DFT results

[r2SCAN] GaLiSTe (space group Pna21, orthorhombic): volume = 24.9 Å³ per atom
[HSE06] Ga2O6Sr3 (space group R-3c, rhombohedral): net moment = 0.00 μB per atom
[r2SCAN+rVV10] BiS6Sc3 (space group Fdd2, orthorhombic), (100) surface plane: ionization potential = 5.78 eV
[r2SCAN+rVV10] AgAlSTe (space group Cc, monoclinic): density = 4.85 g/cm³, energy above competing phases = 61 meV/atom, cohesive energy = 3.74 eV/atom
[PBEsol] CuSi4Ti2 (space group Cmcm, orthorhombic): resistivity at 300 K of a square wire 8 nm wide = 43.6 μΩ cm
[a calculation of effective masses (r2SCAN on HSE06's structure, without spin-orbit coupling)] Al17N3O21 (space group P1, triclinic): holes' distance to the next band at their edge = 0.26 eV
[r2SCAN+rVV10] AlGd3O6 (space group Cmc21, orthorhombic) (remark: the magnetic order is undecided): largest atomic moment = 6.85 μB, magnetisation = 0.60 T, lead of parallel spins over the best other order = -4 meV per magnetic atom
[r2SCAN+U] As2Co2O8Sr (space group P-1, triclinic): energy of formation = -1.84 eV per atom
[strained cells' levels (r2SCAN, without spin-orbit coupling)] Bi2CaTe4 (space group R-3m, rhombohedral): electrons' deformation potential = 3.5 eV
[r2SCAN] CFe6Mo6 (space group Fd-3m, cubic): volume = 12.9 Å³ per atom
[r2SCAN+rVV10] ordered As2Se1.5S1.5 (space group P21/m, monoclinic): net moment = 0.00 μB per atom
[HSE06] KNaSe (space group Pnma): calculated band gap = 3.00 eV
[r2SCAN+rVV10] ordered AgAlTe1.5S0.5 (space group C2, monoclinic): net moment = 0.00 μB per atom
[r2SCAN+rVV10] rock-salt GeSe (space group Fm-3m): energy of formation = -0.17 eV per atom [lab value: GeSe (Pnma): formation enthalpy = -50.3 kJ/mol (298.15 K, fluorine combustion calorimetry)]
[r2SCAN+U] BiCu7O12 (space group Im-3, cubic): energy of formation = -0.63 eV per atom
[r2SCAN] CsLa2CuSe4 (space group Cmcm): net moment = 0.00 μB per atom
[r2SCAN+U] H4K2Mn3O12P4 (space group R-3m, rhombohedral): volume = 12.1 Å³ per atom [lab value: volume = 12.15 Å³/atom (293 K, diffraction)]
[the Bethe-Salpeter equation for an X-ray absorption spectrum (on r2SCAN's bands)] AuIn3O6 (space group C2/m) (remark: at one of O's 2 sites): cross-section at the first peak of the O K edge by the Bethe-Salpeter equation = 1.45 Mb
[r2SCAN] Ag2MgS3SeSi (space group Cm, monoclinic): volume = 22.5 Å³ per atom
[r2SCAN] Al2BaMg5 (space group Immm, orthorhombic), (010) surface plane: work function = 3.31 eV
[Boltzmann equation in the hybrid HSE06] Nd2O7Zr2 (space group Fd-3m, cubic): mean width of the phonons, as a share of their frequency, in HSE06 at 300 K = 10.8 %
[r2SCAN+rVV10] beta-HfMo2O8: energy of formation = -2.58 eV per atom
[r2SCAN] CuHf2Si2 (space group C2/m, monoclinic), (20-1) surface plane: work function = 4.47 eV
[r2SCAN] Cu2MgSe3SiTe (space group Cm, monoclinic): density = 4.85 g/cm³, energy above competing phases = 49 meV/atom, cohesive energy = 3.56 eV/atom
[HSE06, intrinsic part, bands filled at 300 K] BCTa2 (space group Cmcm, orthorhombic): spin Hall conductivity in HSE06 = -607 ħ/e S/cm, spin Hall conductivity in HSE06 with the spin along its own flow = 487 ħ/e S/cm
[r2SCAN] X2-O5Sc2Si (space group C2/c, monoclinic): density = 3.51 g/cm³, energy above competing phases = 15 meV/atom, cohesive energy = 6.92 eV/atom [lab value: density = 3.52 g/cm³ (monoclinic C2/c, single crystal)]
[HSE06, with r2SCAN's spin-orbit correction] O5Sn2W (space group P21/c, monoclinic): calculated band gap in the photodiode = 2.83 eV
[r2SCAN] wurtzite CdS (space group P63mc): lattice thermal conductivity in its best direction at 300 K by the Boltzmann equation in r2SCAN = 14.09 W/(m K)
[r2SCAN] Cu2FeSe4Si (space group Pmn21, orthorhombic): calculated band gap = 0.85 eV
[r2SCAN] CdGeNa2O4 (space group I-4, tetragonal): electronic permittivity = 3.02, lowest optical vibration at Γ = 127 cm⁻¹, highest vibration at Γ, with the longitudinal shift = 762 cm⁻¹, mean frequency of the polar vibrations = 228 cm⁻¹
[HSE06] Ag2HgS3SiTe (space group Cm, monoclinic): calculated least direct gap = 1.33 eV
[r2SCAN] MoRu3 (space group P63/mmc, hexagonal): spread of the superconducting gap over the Fermi surface in r2SCAN, with any correction for spin-orbit coupling = 44 %, London penetration depth without defects = 43 nm, coherence length without defects in r2SCAN, with any correction for spin-orbit coupling = 42 nm, product of λ and the phonons' mean square energy in r2SCAN, with any correction for spin-orbit coupling = 349 meV², logarithmic mean energy of the phonons that couple in r2SCAN, with any correction for spin-orbit coupling = 20.3 meV